- Lu3NbO7 (space group Cmcm), on the lattice of La3NbO7: HSE06 calculated minimum direct band gap 4.321 eV; vs measured: unstrained Lu3NbO7 (alloy, Fm-3m): band gap 3.8 eV (absorption edge in optical transmission)
- tetragonal ordered Mg₀.₆Zn₀.₄O (space group I4/mmm, tetragonal), external pressure of 12 GPa: PBEsol calculated minimum direct band gap 3.597 eV
- 2H-silicon carbide, (11-20) in-plane biaxial strain of +1.5%: DD-r2SCANH calculated minimum direct band gap 5.361 eV; vs measured: unstrained SiC (3C, F-43m): smallest direct gap 6.0 eV (298 K)
- PNO (space group I212121), -0.8% uniaxial strain along [100]: LMBJ calculated minimum direct band gap 7.647 eV
- Sr2PI (space group P-3m1), on the lattice of Ba2PI: vdW-DF-cx calculated minimum direct band gap 1.657 eV
- monoclinic Y₅InN₆ (space group P2/m, monoclinic), (010) in-plane biaxial strain of +1.6%: DD-RSH-CAM calculated minimum direct band gap 1.732 eV
- Cd4S3Se (space group Cm): HSE06 calculated minimum direct band gap 1.831 eV
- Ca4TeSe3 (space group R-3m): LDA calculated minimum direct band gap 2.031 eV
- rhombohedral PbCdSe₂ (space group R-3m, rhombohedral), +2% axial strain in the [0001] direction: r²SCAN calculated minimum direct band gap 1.218 eV
- B2PSb (space group R3m), at 8 GPa: r²SCAN calculated minimum direct band gap 1.936 eV
- rhombohedral Zr₃SeS₅ (space group R3, rhombohedral), (0001) in-plane biaxial strain of +1%, no out-of-plane cell relaxation: HSE06+D3 calculated minimum direct band gap 2.175 eV, total energy per atom referenced to zero strain 2.109 meV per atom, average of the two in-plane principal stresses (tension taken as positive) 1.500 GPa
- rhombohedral CdAlPSe (space group R3m, rhombohedral): B3PW91 calculated minimum direct band gap 2.677 eV